| formula | space group | theory | calculated energy gap [eV] | experiment |
|---|---|---|---|---|
| tetragonal Ti5NbSb2 | P-4m2 | r²SCAN | 0.00 | - |
| cubic perovskite rubidium lead trichloride | Pm-3m | GW (G0W0@r2SCAN) | 3.85 | - |
| BaSrMnTe3 | Cmcm | HSE | 2.13 | - |
| monoclinic Y2Nb4In3C3 | C2/c | r²SCAN | 0.00 | - |
| monoclinic Fe10O11F9 | Pm | HSE | 1.90 | - |
| rhombohedral BaPb3 | R-3m | r²SCAN | 0.00 | band gap 0 eV (a metal, no gap) |
| tetragonal LaRhGe2Si | I4mm | HSE | 0.00 | - |
| orthorhombic Mg2Ni2Ge | Immm | r²SCAN | 0.00 | - |
| monoclinic Ce4TiO4S4 | C2/m | HSE | 0.75 | - |
| BaTe2O6 | Cmcm | HSE | 3.33 | - |
| monoclinic CaRhF6 | C2/m | HSE | 2.33 | - |
| tetragonal Sr11P10 | I4/mmm | HSE | 0.00 | - |
| monoclinic RbAgRuBr6 | C2 | HSE | 1.25 | - |
| orthorhombic ordered RhGe0.5Si0.5 | Pmn21 | r²SCAN | 0.00 | - |
| triclinic AgH2I3 | P-1 | r2SCAN+rVV10 | 3.21 | - |
| trigonal Rb3Ag2NiCl8 | P-3m1 | r2SCAN+U+rVV10 | 0.00 | - |